SnSi2 (Fm-3m) by rev-vdW-DF2 (remark: doubtful: it includes the strain energy of another functional's geometry) => ΔE (vs. I4̄m2 phase) 587.2 meV per atom
TiCoSi (No. 189), +0.75% uniaxial strain along [0001] by PET-OMat-S (machine-learned potential) => total energy per atom referenced to zero strain 0.375 meV per atom, uniaxial stress (tension positive) 1.236 GPa
Heusler VNi2Sn (Fm-3m) by DFT (PBEsol) (remark: not the ground state) => net magnetization 0.15 μB per atom
VSe₂, two-dimensional crystal, -1% biaxial strain in its plane by DFT (PBE) (remark: without LO-TO splitting) => highest phonon wavenumber at q = 0 (without LO–TO splitting) 345 cm-1
CuBiTe2 (R-3m) by r2SCAN meta-GGA => lattice parameter a 4.245 angstrom, unit cell dimension c 20.69 angstrom, crystal density 8.141 g/cm^3, mean nearest-neighbour (NN) spacing 2.929 angstrom
Sr₂MnNbO₆ (No. 139) by PBE+U => lattice parameter a 5.770 angstrom, unit cell dimension c 7.834 angstrom
In₄Al₂As₃Sb₃ (No. 156), -1.6% uniaxial strain along [11-20] by DFT (PBEsol) => mean ε_trans 0.458 %
NiCu₂ (No. 139) by DFT-LDA => atomic volume 10.5 Å3/atom
Si₃Sb₄ (No. 227) by SevenNet-0 (machine-learned potential) (remark: without LO-TO splitting) => highest phonon wavenumber at q = 0 (without LO–TO splitting) 278 cm-1
VH₂ (No. 225), on the lattice of TiH2 by DFT (PBE) => mean nearest-neighbour (NN) spacing 1.915 angstrom, ⟨d⟩ from the V site to its 8 NNs 1.915 angstrom
RuAu₄ (No. 166) by SevenNet-0 (machine-learned potential) (remark: without LO-TO splitting) => highest phonon wavenumber at q = 0 (without LO–TO splitting) 281 cm-1
YPd₃Ge (No. 99) by DFT (PBEsol) => B0 128 GPa
ZrTi₂NiSi₄ (No. 6) by PET-OMat-S (machine-learned potential) (remark: without LO-TO splitting) => highest phonon wavenumber at q = 0 (without LO–TO splitting) 414 cm-1
WO₂Te (No. 123) by PET-OMat-S (machine-learned potential) => lowest Γ-point phonon frequency excluding acoustic modes (imaginary reported as negative) -71.32 cm-1
clinoenstatite-type MgGeO₃, at 1.5 GPa by TPSS => harmonic average of the effective mass of holes over crystal directions 2.086 mₑ
gamma-TiFeH₂ (No. 65) by MACE-MPA-0 (machine-learned potential) => atomic volume 7.4 Å3/atom; vs experimental value: TiFeH2 (P2/m): volume = 7.78 Å³/atom (diffraction)